Computed values

mBEEF predicts that TaZnAl2 (space group I-4m2) has a formation energy of -0.2 eV atom⁻¹. DFT-LDA predicts that ordered Mg0.75Cd0.25Se (space group R-3m) has a mean atomic volume of 21 A^3/atom. r²SCAN+rVV10 gives Mo2Pt2Se7Te (space group P3m1) (on the lattice of Zr2Pt2Se7Te) a mean distance to the closest neighbouring atom of 2.585 angstrom and a mean bond length between the Mo site and its 6 nearest neighbours of 2.614 angstrom. DFT (PBEsol) gives Cs2Pb2BrCl5 (space group Cm) a bulk modulus K of 19 GPa. r2SCAN meta-GGA gives La4Ti3O12 (space group R-3) a static εr of 58. rev-vdW-DF2 predicts that ordered Hf0.5Zr0.5S2 (space group C2/m) (-1.5% uniaxial strain along [010]) has a computed electronic band gap of 0.7 eV. PBE0 predicts that Sc2GaAlN4 (space group I-4) has a computed minimum vertical band gap of 4.925 eV. WC gives SrGeTe2 (space group R-3m) a computed electronic band gap of 1.4 eV. HSE06 hybrid DFT predicts that ZnNi2In (space group Pmm2) (on the lattice of ZnPt2In) (remark: without LO-TO splitting) has a top zone-centre optical mode of 160 cm⁻¹. DFT (PBEsol) gives Ga5PAs2Sb2 (space group Imm2) a mean atomic volume of 24 A^3/atom. WC gives Cu3Sn (space group P63/mmc) (remark: doubtful) a D(E) averaged from about 0.2 eV below to about 0.2 eV above EF of 0.290 states/eV per atom. r2SCAN meta-GGA predicts that rock-salt AgCl (space group Fm-3m) (remark: without LO-TO splitting) has a top zone-centre optical mode of 116 cm⁻¹. When it is measured, the highest zone-centre phonon is 105 cm⁻¹ (290 K, far-infrared reflection). MS0 predicts that beta-beryllia (+1% uniaxial strain along [110]) has a computed minimum vertical band gap of 8.203 eV. In the lab, unstrained BeO (P63mc) shows a band gap of 10.5 eV (300 K, average over anisotropy). HSE06 hybrid DFT predicts that Cs2TlVSe4 (space group I-42m) has a computed electronic band gap of 2.6 eV. optB88-vdW predicts that AlPGeS (space group P3m1) (on the lattice of AlPSiS) has a computed electronic band gap of 0.9 eV. DFT-LDA gives In2Ga2P2SbAs (space group P2) a formation energy of -0.2 eV atom⁻¹. r2SCAN meta-GGA predicts that ScRhGa5 (space group P4/mmm) (remark: without LO-TO splitting) has a top zone-centre optical mode of 265 cm⁻¹. MACE-MPA-0 (machine-learned potential) predicts that Ta2Ti3CN4 (space group P3m1) has a formation energy of -1.1 eV atom⁻¹. r2SCAN meta-GGA gives Sr3PbSe4 (space group Pmmm) (remark: doubtful) an electron effective mass of 0.22 m0. PET-MAD-S 1.6 (machine-learned potential) gives MoNAs (space group Cmc2_1) a bulk modulus K of 217 GPa. r2SCAN meta-GGA predicts that SrAl2Te2Se2 (space group Pnc2) has a computed electronic band gap of 2.7 eV. DFT (PBEsol) predicts that GaAsSSe3 (space group P1) has a lowest zone-center optical phonon frequency (negative if imaginary) of 40.92 cm⁻¹. mBEEF predicts that rhombohedral bismuth (space group R-3m) has a mean atomic volume of 35 A^3/atom. Experimentally, Bi (R-3m) has a volume of 35.07 Å³/atom (78 K, diffraction). DFT (PBEsol) predicts that Cs3La2ScS6 (space group Cm) has a static εr of 15.